Hf$_5$N$_8$Si in I$\bar{4}$, pressure: 2 GPa | PET-MAD-S 1.6 (machine-learned potential) | average volume per atom 12.6 Å3/atom
MgPb$_4$S$_3$Se$_2$ in Cm, sheared by +1.5% between the [001] and [010] axes | GGA-PBE | theoretical electronic band gap 0.68 eV
vacancy-ordered double perovskite Cl$_6$Cs$_2$Te, -1.5% axial strain along [110] at fixed cross-section | LDA | strain energy E$_s$ 0.765 meV atom⁻¹ | axial stress under uniaxial loading (tensile positive) -0.596 GPa
TiSnSSe3, sheet, -1% uniaxial strain along a shortest lattice vector | GGA-PBE | a-axis length 3.604 angstrom | lattice parameter b 6.605 angstrom | average distance from each atom to its closest neighbor 2.546 angstrom | thickness t measured between outermost atomic centres 3.131 angstrom | shortest Sn–neighbor distance in the first coordination shell 2.653 angstrom | distance from tin to the furthest atom in its first coordination sphere 2.866 angstrom
GeN$_2$OSi in Cc, +2% axial strain along [010] at fixed cross-section | MACE-MPA-0+D3(BJ) (machine-learned potential) | strain energy E$_s$ 2.680 meV atom⁻¹ | axial stress under uniaxial loading (tensile positive) 3.329 GPa
calcium lead zirconium oxide CaPbZr$_2$O$_6$ in P4/mmm | GGA-PBEsol | a-axis length 4.116 angstrom | lattice parameter c 8.242 angstrom | D$_{calc}$ 6.252 g/cc | average distance from each atom to its closest neighbor 2.219 angstrom | shortest distance between lead and a neighbouring atom 2.911 angstrom
CCeMo$_2$Si$_2$ in P4/mmm, (110) plane strained biaxially by +1% | GGA-PBEsol | strain energy E$_s$ 2.600 meV atom⁻¹ | average in-plane normal stress (+ tensile, − compressive) 2.958 GPa
ordered FeGe$_{0.25}$Si$_{0.75}$ in R3, (0001) plane strained biaxially by -1% | GGA-PBEsol | average volume per atom 11.0 Å3/atom
potassium lithium osmium oxide K$_2$LiOs$_2$O$_6$ in R$\bar{3}$, -0.8% axial strain in the [0001] direction | GGA-PBE | a-axis length 5.449 angstrom | lattice parameter c 18.26 angstrom | D$_{calc}$ 5.959 g/cc | average distance from each atom to its closest neighbor 2.162 angstrom | shortest O–neighbor distance in the first coordination shell 2.002 angstrom | distance from oxygen to the furthest atom in its first coordination sphere 2.009 angstrom
ordered Mg$_{0.5}$Zn$_{0.5}$O in P3m1 | rigid-ion Morse (force field) | total energy with respect to the C2/m structure 95.27 meV atom⁻¹
tin oxide SnO$_2$ in I4/mmm | rigid-ion Morse (force field) | average volume per atom 30.1 Å3/atom [experiment: SnO2 (P42/mnm): volume = 11.91 Å³/atom (diffraction)]
Al3PNSb in Imm2, on the lattice of Ga3PNSb | GGA-PBE | average distance from each atom to its closest neighbor 2.266 angstrom | average distance from the Al site to its first coordination shell 2.292 angstrom
NbO$_6$Pb$_2$Sb in Amm2 | GGA-PBE (remark: doubtful: it includes the strain energy of another functional's geometry) | formation energy -1.66 eV/atom
Al$_2$AsGa$_3$Sb$_4$ in Cm, under biaxial strain of -3% in the (001) plane, other dimensions fixed | MACE-MPA-0+D3(BJ) (machine-learned potential) | strain energy E$_s$ 22.34 meV atom⁻¹ | average in-plane normal stress (+ tensile, − compressive) -4.664 GPa
tantalum tungsten molybdenum phosphide TaW$_2$MoP$_4$ in Pmm2, +2% axial strain in the [100] direction | GGA-PBE | a-axis length 3.325 angstrom | lattice parameter b 6.438 angstrom | lattice parameter c 5.631 angstrom | D$_{calc}$ 10.59 g/cc | average distance from each atom to its closest neighbor 2.474 angstrom | shortest W–neighbor distance in the first coordination shell 2.479 angstrom
C$_2$CdMnO$_6$ in R$\bar{3}$ | r2SCAN+rVV10 | hole effective mass (harmonic mean over directions) 3.613 mₑ | maximum atom-resolved spin moment 4.231 Bohr magnetons